compound	space group	case	method	atomic volume [Å³/atom]	measured
HfPtAgCu	I-4m2, #119	-	r²SCAN	16	-
InGaAl2B2Sb6	Cm	-	r²SCAN	26	-
WAlSe2S2	Cmmm, #65	-	r²SCAN	21	-
HfPtO4	I41md, #109	-	MS-B86bl	12	-
CuTaSn	P63/mmc	-	PET-OMat-S (machine-learned potential)	17	-
Zn4SeS2Te	Cm, #8	-	HSE	23	-
K2BaMnBr6	P-3m1, #164	-	r²SCAN	40	-
Sc3Ge	Pm-3m, #221	-	r²SCAN	20	-
Heusler NbCo2Al	-	-	GGA-PBEsol	13	-
MgLaRhGe2	I-4m2	-	r²SCAN+SOC	20	-
β-Ga2O3	C2/m, #12	biaxial ε_∥ = +1%, (001) plane	GFN1-xTB (tight binding)	11	unstrained Ga2O3 (C2/m): volume 10.44 Å³/atom (273 K, diffraction)
InAl2P2N	P3m1, #156	-	OFR2	19	-